Simulation summary

At the DFT-LDA level, SrCo₂SiGe in I4mm (remark: doubtful: it includes the strain energy of another functional's geometry) shows an enthalpy of formation of -0.59 eV per atom. At the GGA-PBEsol level, Co₂Pd₂GeSi in P4mm shows an enthalpy of formation of -0.16 eV per atom. According to DFT-LDA, ZrPt₂S₃Se₃ in P3m1 (remark: doubtful: it includes the strain energy of another functional's geometry) has an enthalpy of formation of -0.77 eV per atom. According to MACE-MPA-0 (machine-learned potential), zinc blende cobalt mononitride has an enthalpy of formation of 0.07 eV per atom. According to GGA-PBEsol, Pb₂HgSnS₄ (lead mercury tin sulfide) in R-3m has an enthalpy of formation of -0.41 eV per atom. At the PET-OMat-S (machine-learned potential) level, the Ir-Sn compound Ir₇Sn in Fm-3m shows an enthalpy of formation of 0.02 eV per atom. At the r²SCAN level, the Hf-Cr-Ga compound HfCr₄Ga₃ in P4/mmm shows an enthalpy of formation of 0.01 eV per atom. According to r2SCAN+D3(BJ)-ATM, hexachlorobenzene (C₆Cl₆) has an enthalpy of formation of -0.16 eV per atom. Measurements on it find a formation enthalpy of -127.6 kJ/mol (298 K, quoted from CRC Handbook). At the r2SCAN+rVV10 level, NiRhCu3 in Imm2 (remark: doubtful: it includes the strain energy of another functional's geometry) shows an enthalpy of formation of 0.05 eV per atom. According to WC, SrLaInO₄ (strontium lanthanum indium oxide) in I4mm has an enthalpy of formation of -2.64 eV per atom. At the GGA-PBEsol level, Mg₄MnSe₄Te in I-4 shows an enthalpy of formation of -0.93 eV per atom. At the GGA-PBEsol level, the Cu-Rh-Al compound Cu₂RhAl₃ in P4/mmm shows an enthalpy of formation of -0.49 eV per atom. According to SevenNet-0 (machine-learned potential), Lu3IrCo2 in P-3m1 has an enthalpy of formation of -0.53 eV per atom. According to r²SCAN, Sn₄PbCdSe₆ (tin lead cadmium selenide) in C2/m has an enthalpy of formation of -0.49 eV per atom. According to vdW-DF-C09, Sn₂S₂TeSe in Pmc2₁ (remark: doubtful: it includes the strain energy of another functional's geometry) has an enthalpy of formation of -0.39 eV per atom. According to r²SCAN, NaSc₂NbO₆ (sodium scandium niobium oxide) in R3 has an enthalpy of formation of -3.30 eV per atom. According to GGA-PBEsol, CrMn₂AlB₄ (chromium manganese aluminum boride) in Pmmm has an enthalpy of formation of -0.49 eV per atom. According to r2SCAN+D4, AgGaSe2 in Ibam (remark: doubtful: it includes the strain energy of another functional's geometry) has an enthalpy of formation of -0.44 eV per atom. In the lab, AgGaSe2 (I-42d) shows a formation enthalpy of -239.4 kJ/mol (298 K, EMF). At the rev-vdW-DF2 level, thallium(I) fluoride in P6₃/mmc shows an enthalpy of formation of -1.71 eV per atom. In the lab, TlF (rhomb, Pbcm) shows a formation enthalpy of -325.5 kJ/mol (298 K). At the GGA-PBEsol level, Y₃Sc₃AsS₅ in Cm shows an enthalpy of formation of -1.98 eV per atom. At the r²SCAN level, the Mg-Ru-Al compound MgRuAl in Amm2 shows an enthalpy of formation of -0.33 eV per atom. At the r2SCAN+rVV10 level, Sr₂CaIrS₆ (strontium calcium iridium sulfide) in P2₁/c shows an enthalpy of formation of -1.50 eV per atom. According to r²SCAN, SrBaAs (strontium barium arsenide) in I4/mmm has an enthalpy of formation of -1.02 eV per atom. At the SevenNet-l3i5 (machine-learned potential) level, MnCu₁₄Ge (manganese copper germanide) in P4/mmm shows an enthalpy of formation of 0.06 eV per atom. According to optPBE-vdW, InGa2AlSb4 in Aem2 has an enthalpy of formation of -0.15 eV per atom. At the DFT-LDA level, ZrIr2Si3 in I4/mmm (remark: doubtful: it includes the strain energy of another functional's geometry) shows an enthalpy of formation of -0.83 eV per atom. At the vdW-DF2 level, Ga₆AlSb₃As₄ in Imm2 shows an enthalpy of formation of -0.28 eV per atom. At the MACE-MPA-0 (machine-learned potential) level, Ir2AlIn in P-3m1 shows an enthalpy of formation of -0.45 eV per atom. According to revTPSS, HgMg₄S₅ (mercury magnesium sulfide) in I-4 (remark: doubtful: it includes the strain energy of another functional's geometry) has an enthalpy of formation of -1.20 eV per atom. At the HSE level, La₃TiSb₅ (lanthanum titanium antimonide) in P6₃/mcm (remark: doubtful: it includes the strain energy of another functional's geometry) shows an enthalpy of formation of -1.17 eV per atom. According to r²SCAN, Mg2Pb2Zn3S7 in Cm has an enthalpy of formation of -0.98 eV per atom. At the GGA-PBEsol level, InMnVF₆ (indium manganese vanadium fluoride) in P312 shows an enthalpy of formation of -2.35 eV per atom.